First-principles data

When Ni₃AgN (nickel silver nitride) (Pm3̄m) (-1.5% biaxial strain in the (001) plane) is calculated with DFT (PBEsol), the net magnetic moment is 0.00 μB per atom.
When MgZnGe₂As₄ (I4̄) is calculated with DFT-LDA (remark: doubtful: the gap is so narrow that the bands may be inverted), the mean electron effective mass is 0.03 electron masses.
We ran r2SCAN meta-GGA on NbAu₃ intermetallic (P4/mmm) and found that its resistivity at 300 K is 13.7 μΩ cm.
In experiments on unstrained LuPd2Sn (Fm-3m), the band gap is 0 eV (a metal, no gap). When Heusler LuPd₂Sn (+1.5% shear strain between [001] and [110]) is calculated with r2SCAN meta-GGA, the calculated band gap is 0.00 eV.